Calculated properties

HSE06 run on Mo₅Sc (space group Cmmm) (remark: without LO-TO splitting) finished: highest Γ-point phonon frequency = 297 1/cm
PET-MAD-S 1.6 (machine-learned potential) run on Ti5W4 (space group P-3m1) (remark: without LO-TO splitting) finished: highest Γ-point phonon frequency = 252 1/cm
r2SCAN run on Cs2ZrF6 (space group P-3m1) (remark: without LO-TO splitting) finished: highest Γ-point phonon frequency = 569 1/cm
r2SCAN run on dinickel boride (Ni₂B) (space group I4/mcm), +2.4% uniaxial strain along [001], other dimensions held (remark: without LO-TO splitting) finished: highest Γ-point phonon frequency = 480 1/cm
HSE06 run on WCo2Ni (space group I4/mmm) (remark: without LO-TO splitting) finished: highest Γ-point phonon frequency = 272 1/cm
r2SCAN run on ZnCu₂Sr₂O₂Se₂ (space group I4/mmm) (remark: without LO-TO splitting) finished: highest Γ-point phonon frequency = 502 1/cm
GFN1-xTB (tight binding) run on SC16 gallium arsenide, +2.25% biaxial strain in the (111) plane, other dimensions held (remark: without LO-TO splitting) finished: highest Γ-point phonon frequency = 224 1/cm [lab value: unstrained GaAs (F-43m): highest zone-centre phonon 268.2 cm⁻¹ (far-infrared ellipsometry)]
PET-OMat-S (machine-learned potential) run on HfSc₂N (space group Immm), +1.2% biaxial strain in the (001) plane (remark: without LO-TO splitting) finished: highest Γ-point phonon frequency = 484 1/cm